Task: estimate the PBE result for BaAs2 [P6/mmm].
Answer: volume 28.8 Å³/atom
Experimentally, BaAs2 (Pc) has a volume of 28.99 Å³/atom (diffraction).

Task: estimate the PET-OMAD-S (machine-learned potential) result for cubic Laves phase LaAl2 [Fd-3m] (at 3 GPa).
Answer: volume 20.6 Å³/atom

Task: estimate the PBEsol result for vacancy-ordered double perovskite Cs2PtI6.
Answer: volume 39.9 Å³/atom
Experiment gives Cs2PtI6 (Fm-3m) a volume of 40.73 Å³/atom (diffraction).

Q: What does LDA give for Ce [Cmcm]?
A: The volume is 22.8 Å³/atom.
Experiment gives Ce (Fm-3m) a volume of 34.37 Å³/atom (diffraction).

Task: estimate the LAK result for MgIn [Pm-3m].
Answer: volume 23.7 Å³/atom
When MgIn (P4/mmm) is measured, the volume is 23.03 Å³/atom (diffraction).

Q: What does PBEsol give for Ga3AlN4 [P-43m] (+1% biaxial strain in the (001) plane)?
A: The volume is 11.2 Å³/atom.

Task: estimate the PET-OMat-S (machine-learned potential) result for Hg2ZnTe3 [Imm2].
Answer: volume 34.3 Å³/atom

Q: What does PBEsol give for ordered Sc0.5Al0.5N [P-3m1]?
A: The volume is 9.8 Å³/atom.

Q: What does optB88-vdW give for cubic perovskite PbSnO3 [Pm-3m]?
A: The volume is 14.3 Å³/atom.
In experiments on PbSnO3 (Fd-3m), the volume is 15.39 Å³/atom (diffraction).

Task: estimate the LDA result for AlB2N3 [P63mc] ((0001)-plane biaxial strain: -0.5%).
Answer: volume 7.2 Å³/atom

Q: What does rev-vdW-DF2 give for GeSe2 [P-3m1]?
A: The volume is 23.0 Å³/atom.

Task: estimate the PBE+D3 result for In3PAs2 [P3m1] (ordered, space group P3m1, 33% unlike pairs).
Answer: volume 28.2 Å³/atom

Q: What does MACE-MPA-0 (machine-learned potential) give for MgAl2O4 [Pnma]?
A: The volume is 9.3 Å³/atom.
In the lab, MgAl2O4 (Fd-3m) shows a volume of 9.42 Å³/atom (diffraction).

Q: What does MACE-MPA-0+D3(BJ) (machine-learned potential) give for ordered In0.75Ga0.25Te0.375Se0.625 [Pm] ((001)-plane biaxial strain: -2%)?
A: The volume is 29.6 Å³/atom.

Task: estimate the PET-OMat-S (machine-learned potential) result for HfNiSi [F-43m].
Answer: volume 16.0 Å³/atom

Q: What does LDA give for GeSi4C [Imm2] (uniaxial strain ε = -1% along [001])?
A: The volume is 16.6 Å³/atom.

Q: What does PBE+D3(BJ) give for SnZnSeTe [R3m]?
A: The volume is 29.8 Å³/atom.

Q: What does PBE+D3(BJ) give for GaAlS3 [Pmn21]?
A: The volume is 22.2 Å³/atom.

Q: What does PBE give for zinc-blende CdTe [F-43m] (uniaxial strain ε = -0.8% along [001])?
A: The volume is 35.8 Å³/atom.
Experiment gives unstrained CdTe (F-43m) a volume of 34.01 Å³/atom (diffraction).

Task: estimate the PBEsol result for La2Bi [I4/mmm].
Answer: volume 32.7 Å³/atom

Q: What does PET-OMAD-S (machine-learned potential) give for In7P2As5 [R3m]?
A: The volume is 27.4 Å³/atom.

Q: What does PBE give for TiMoC2 [R-3m] (uniaxial strain ε = +1.2% along [0001])?
A: The volume is 10.3 Å³/atom.

Task: estimate the MEAM (force field) result for CoAl2 [P-3m1] (remark: doubtful: it relaxed to a cell whose proportions differ from the given one's by over 8%).
Answer: volume 13.9 Å³/atom

Task: estimate the PBE result for Pd3Ru2PtSi3 [Amm2] ((001)-plane biaxial strain: +1%).
Answer: volume 14.6 Å³/atom